Simulation summary

We ran r2SCAN on monoclinic Co₂Lu₂Y₂Mg₃ (#10) and found that its volume is 23.1 Å³ per atom. When orthorhombic RuTe₅ (#65) is calculated with vdW-DF3-opt2, the volume is 28.2 Å³ per atom. When orthorhombic Al₇Ti₂ (#69) is calculated with SevenNet-l3i5 (machine-learned potential), the volume is 16.2 Å³ per atom. When MgZrIrIn (F-43m) is calculated with r2SCAN, the volume is 17.9 Å³ per atom. When cubic RhFe₄Cr (#216) is calculated with r2SCAN (remark: doubtful), the volume is 13.0 Å³ per atom. When triclinic Zn₂AgMgSe₄ (#1) is calculated with r2SCAN, the volume is 24.4 Å³ per atom. We ran HSE06 on hexagonal PbV₄C₂As (#187) and found that its volume is 12.7 Å³ per atom. When orthorhombic PtPd₂Y₃Li₃Si₃ (#44) is calculated with PET-OMAD-S (machine-learned potential), the volume is 16.4 Å³ per atom. Experimentally, NiTiSi (Pnma) has a volume of 13.19 Å³/atom (diffraction). When orthorhombic NiTiSi is calculated with PET-OMat-S (machine-learned potential), the volume is 13.2 Å³ per atom. We ran GFN1-xTB (tight binding) on tetragonal ordered In₀.₈Ga₀.₂N (#87) (-1.6% strain applied along the [100] axis) and found that its volume is 13.5 Å³ per atom. We ran GFN1-xTB (tight binding) on tetragonal In₄P₃Bi (#121) and found that its volume is 29.9 Å³ per atom. When hexagonal ZnAuPt₂Ba₄ (#187) is calculated with r2SCAN, the volume is 39.5 Å³ per atom. When monoclinic ordered Ge₆.₅Si₀.₅C (#8) (-1% strain applied along the [001] axis) is calculated with HSE06, the volume is 19.4 Å³ per atom. When tetragonal Sn₂AgCuPd₄ (#129) is calculated with PET-OMat-S (machine-learned potential), the volume is 16.5 Å³ per atom. We ran r2SCAN on Ag7Cu (P4/mmm) and found that its volume is 16.6 Å³ per atom. When monoclinic ordered In₀.₁Ga₀.₁Al₀.₈As₀.₄P₀.₆ (#6) (+0.75% biaxial strain parallel to (001)) is calculated with r2SCAN, the volume is 22.1 Å³ per atom. As measured, unstrained Bi2Ge3O9 (P63/m) has a volume of 14.86 Å³/atom (diffraction). When Bi2Ge3O9 (P63/m) (-3.6% biaxial strain in the (11-20) plane) is calculated with PET-OMAD-S+D3(BJ) (machine-learned potential), the volume is 13.7 Å³ per atom. When cubic Mn₇Ir (#225) (+1% strain applied along the [001] axis) is calculated with MACE-MPA-0 (machine-learned potential), the volume is 11.8 Å³ per atom. When tetragonal NiCu₄ (#139) is calculated with r2SCAN, the volume is 11.2 Å³ per atom. When cubic RhHfLiGe (#216) is calculated with MACE-MPA-0 (machine-learned potential), the volume is 15.0 Å³ per atom. When cubic GaCe (#221) is calculated with OFR2, the volume is 23.8 Å³ per atom. We ran PBEsol on trigonal Ir₂SrO₆ (#162) (+2.25% strain applied along the [0001] axis) and found that its volume is 14.1 Å³ per atom. We ran SevenNet-l3i5 (machine-learned potential) on trigonal Al₂CrTa₃C₂ (#156) (+3% biaxial strain parallel to (0001)) and found that its volume is 14.3 Å³ per atom. We ran PBEsol on Hf6GeAs2 (P3) and found that its volume is 18.7 Å³ per atom. We ran PET-OMat-S (machine-learned potential) on orthorhombic PbCu₂Te₃ (#44) and found that its volume is 30.3 Å³ per atom. When monoclinic ordered Zn₂SnTe₁.₅Se₁.₅ (#12) is calculated with BEEF-vdW, the volume is 28.3 Å³ per atom. We ran PBEsol on MgBeSe2 (P3m1) and found that its volume is 21.3 Å³ per atom. When monoclinic ordered Al₀.₆₂₅Ga₀.₃₇₅P₀.₇₅Sb₀.₂₅ (#8) is calculated with PET-OMAD-S (machine-learned potential), the volume is 22.2 Å³ per atom. When orthorhombic GaAlCuLiSe₄ (#40) is calculated with PBEsol, the volume is 22.1 Å³ per atom. When rhombohedral RhNaS₂ (#166) is calculated with PBEsol, the volume is 17.4 Å³ per atom. We ran r2SCAN on triclinic TiSSe₄O₁₂ (#2) and found that its volume is 13.8 Å³ per atom. We ran PBEsol on monoclinic Mg₂Ca₃Ge₄ (#12) and found that its volume is 22.9 Å³ per atom.